With r²SCAN, we obtain for Mg2Co3In [Cmmm] (on the lattice of Mg2Rh3In) a density of states within about 0.2 eV of the Fermi level of 0.563 states/eV per atom, a spin polarisation near the Fermi level of -52.95 % and a largest spin moment on one atom of 1.877 μB.
With r2SCAN+rVV10, we obtain for AgGaTe<sub>2</sub> (silver gallium telluride) [P3m1] (remark: without LO-TO splitting) a highest zone-center phonon of 231 cm-1.
Calculations on TaPt2 [Immm] with HSE12s yield a density of states within about 0.2 eV of the Fermi level of 0.434 states/eV per atom and a mean Fermi velocity of 7.228 10⁵ m/s.
With SevenNet-0 (machine-learned potential), we obtain for ZrSn<sub>3</sub>O<sub>8</sub> (zirconium tin oxide) [I-42m] a formation energy of -1.99 eV/atom.
With BEEF-vdW, we obtain for VTe2 [P63mc] a volume of 27.6 Å³/atom. When VTe2 (C2/m) is measured, the volume is 24.47 Å³/atom (diffraction).
Calculations on Sn<sub>2</sub>Sb<sub>2</sub>Te<sub>3</sub>Se<sub>2</sub> [Cm] with PBEsol+D3(BJ) (remark: doubtful: the cell and its end members may not have kept one structure) yield an energy of mixing from Sn2Sb2Se5 and Sn2Sb2Te5 in the Cm structure of 21.16 meV/atom.
With GGA-PBEsol, we obtain for NaScO<sub>2</sub> (sodium scandium oxide) [P6<sub>3</sub>/mmc] a volume of 11.7 Å³/atom. Measurements on NaScO2 (R-3m) find a volume of 11.77 Å³/atom (diffraction).
Calculations on ordered Zn<sub>0.2</sub>Cd<sub>0.8</sub>Se [I-4] with r2SCAN+SOC yield a theoretical band gap of 1.04 eV.
With HSE06, we obtain for Rb2HfIBr5 [I4mm] a theoretical smallest direct gap of 3.767 eV.
With mBEEF, we obtain for ZrCo2P2 [P-3m1] (at 4.5 GPa) a density of states within about 0.2 eV of the Fermi level of 0.779 states/eV per atom.
With LDA, we obtain for SiGe [P3m1] a theoretical smallest direct gap of 0.658 eV.
Calculations on YAgS<sub>2</sub> (yttrium silver sulfide) [C2/m] with revTPSS yield a theoretical band gap of 2.08 eV.
Calculations on Bi<sub>2</sub>ScAlO<sub>6</sub> (bismuth scandium aluminum oxide) [R3] with HSE06 yield a theoretical smallest direct gap of 4.155 eV.
With r²SCAN, we obtain for intermetallic Hf<sub>2</sub>MoPt [Fm-3m] a formation energy of -0.67 eV/atom.
Calculations on W2GeSi3 [P4/nmm] with TM yield a formation energy of -0.42 eV/atom.
With r²SCAN, we obtain for ordered Ge<sub>0.125</sub>Si<sub>0.875</sub>C [R3m] an electron effective mass of 0.56 m_e.